{"compound": "monoclinic Y4Pd2InGe4", "space_group": "#12", "method": "r²SCAN", "R(450 nm) [%]": 48, "R(550 nm) [%]": 51, "R(633 nm) [%]": 53, "R(650 nm) [%]": 53}
{"compound": "orthorhombic BaSrMg10", "space_group": "#47", "method": "r²SCAN", "imaginary part of the interband dielectric function at 0.5 eV": 48, "imaginary part of the interband dielectric function at 0.75 eV": 36, "imaginary part of the interband dielectric function at 1 eV": 35, "imaginary part of the interband dielectric function at 1.25 eV": 35, "imaginary part of the interband dielectric function at 1.5 eV": 33, "imaginary part of the interband dielectric function at 2 eV": 15}
{"compound": "monoclinic HgIn2ICl", "space_group": "#12", "method": "r²SCAN+rVV10", "occupied I 5p band centre relative to the VBM [eV]": -2.79, "number of 3p electrons per chlorine atom in filled states": 5.4, "occupied Cl 3p band centre relative to the VBM [eV]": -3.94}
{"compound": "orthorhombic C7H5F2NO2", "space_group": "#19", "method": "r²SCAN+rVV10", "conduction-band effective mass along b [mₑ]": 4.1, "electron effective mass along a [mₑ]": 4.8}
{"compound": "monoclinic K5InBr6", "space_group": "#12", "method": "r²SCAN", "E_g (r2SCAN, no SOC) [eV]": 3.86}
{"compound": "Ca2AgZn16", "space_group": "R3m", "method": "r²SCAN", "ρλ along the worst axis [×10⁻¹⁶ Ω m²]": 17.5}
{"compound": "Hf2FeCo", "space_group": "P4/mmm", "method": "r²SCAN", "mean Bader basin volume V_Bader of Hf [Å^3]": 14.0, "mean Bader basin volume V_Bader of Fe [Å^3]": 17.2, "mean Bader basin volume V_Bader of Co [Å^3]": 17.6}
{"compound": "monoclinic Cs2NpO2(SO4)2", "space_group": "#14", "system": "237Np Mössbauer spectrum", "method": "r²SCAN", "Np isomer shift δ (vs. NpAl2) [mm/s]": -46}
{"compound": "NaBiW2O8", "space_group": "I-4", "method": "HSE06", "computed E_gap [eV]": 4.22, "expt.": "NaBiW2O8 (alloy, I41/a): band gap 3.6 eV (10 K, optical transmission)"}
{"compound": "tetragonal Sm9Sb5O5", "space_group": "#85", "method": "r²SCAN", "ratio of absorption cross-section to particle volume for a small sphere suspended in water at wavelengths of 400 to 700 nm [μm²/μm³]": 11, "ratio of absorption cross-section to particle volume for a small sphere suspended in water at wavelengths of 700 to 1350 nm [μm²/μm³]": 5.5}
{"compound": "hexagonal Ca3IrN3", "space_group": "#176", "method": "HSE06", "computed E_gap [eV]": 0.29}
{"compound": "monoclinic MgPd6Sb2", "space_group": "#12", "method": "r²SCAN", "shortest Mg–Pd bond length [Å]": 2.66, "shortest Pd–Sb bond length [Å]": 2.67}